First-principles data

## CuFeO5P (space group C2/c), transition: Néel
r2SCAN linear response results
linear-response Curie–Weiss temperature Θ_CW: -318 K
spin-wave bandwidth (linear response): 144 meV
linear-response magnon speed: 25.7 km s⁻¹

## AgCl6Na2Y (space group R-3)
hybrid DFT (HSE06) results
calculated min. direct gap: 5.46 eV

## Ag2Si2Y (space group I4/mmm)
DFT (r2SCAN) results
V/N: 18.4 A^3/atom

## Mg3Ge2H6Cl8 (space group P-3)
r2SCAN+rVV10 results
V/N: 21.2 A^3/atom

## F6MnPdTl2 (space group I4/mmm)
r2SCAN+U fit to orders, Monte Carlo results
T_N from exchange constants fitted to spin-configuration energies: 16 K

## ilmenite-type AgO3Sb
DD-RSH-CAM with spin-orbit coupling results
calculated electronic band gap: 3.29 eV
lab value: optical gap = 2.5 eV (at room temperature, by spectroscopic ellipsometry, on a pressed pellet)

## SrSnS3 (space group Pnma)
hybrid DFT (HSE06) results
calculated electronic band gap: 1.58 eV

## CrS (space group I4/mmm)
r2SCAN+rVV10 results
mass density: 3.67 g/cc
cohesive energy of the solid: 4.05 eV atom⁻¹
D(E_F): 0.062 per eV per atom
lab value: CrS (phase not stated): density = 4.09 g/cm³, cohesive energy = 824 kJ/mol (heats of formation)

## F6K2LiY (space group Fm-3m)
DFT (r2SCAN) results
V/N: 14.7 A^3/atom

## Cl3H4NV (space group C2221)
r2SCAN+rVV10 results
maximum magnetic moment on an individual atom: 2.46 μB
saturation magnetization: 0.00 T
energy gain of the FM state over the most stable alternative spin configuration: -13 meV per magnetic atom

## C12N8S2 (space group C2/m)
r2SCAN+D4 results
ΔH_f: 0.43 eV atom⁻¹

## B6TaTiZr (space group P6mm)
DFT (r2SCAN) results
ΔH_f: -0.96 eV atom⁻¹

## Be2OF2 (space group I-4m2)
hybrid DFT (HSE06) results
calculated min. direct gap: 10.04 eV

## CaBe2P2 (space group P-3m1)
HSEsol results
ΔH_f: -0.84 eV atom⁻¹

## USb2 (space group P4/nmm)
DFT (r2SCAN) results
mass density: 9.53 g/cc
ΔE vs. competing phases: -58 meV/atom
cohesive energy of the solid: 4.07 eV atom⁻¹
D(E_F): 0.50 per eV per atom
lab value: density = 10.04 g/cm³ (tetragonal)

## Li4LaBr5 (space group R3m)
HSEsol results
mass density: 4.39 g/cc
ΔE vs. competing phases: 24 meV/atom

## HfLi2N2 (space group P-3m1)
r2SCAN+rVV10 results
net magnetization: 0.00 μ_B/atom

## CoGe2Mn2Ni (space group Pmc21)
DFT (r2SCAN) results
mass density: 7.70 g/cc
ΔE vs. competing phases: 20 meV/atom
cohesive energy of the solid: 4.19 eV atom⁻¹
D(E_F): 0.38 per eV per atom

## La2Pt5Si3 (space group Ibam)
DFT (r2SCAN) results
V/N: 18.6 A^3/atom

## B3Ca2ClH12 (space group C2221)
DFT (r2SCAN) results
net magnetization: 0.00 μ_B/atom

## NaO2 (space group Pnnm)
hybrid DFT (HSE06) results
ΔH_f: -0.77 eV atom⁻¹
lab value: NaO2 (Fm-3m): formation enthalpy = -260.2 kJ/mol, or -0.8989 eV/atom (298 K)

## AsHgLiO4 (space group I-4)
hybrid DFT (HSE06) results
calculated min. direct gap: 3.76 eV

## Na2SSe2Sn (space group Cc)
r2SCAN+rVV10 results
net magnetization: 0.00 μ_B/atom

## AlNaS6Sn2 (space group I-42d)
DFT (r2SCAN) results
mass density: 2.93 g/cc
ΔE vs. competing phases: 37 meV/atom
cohesive energy of the solid: 3.70 eV atom⁻¹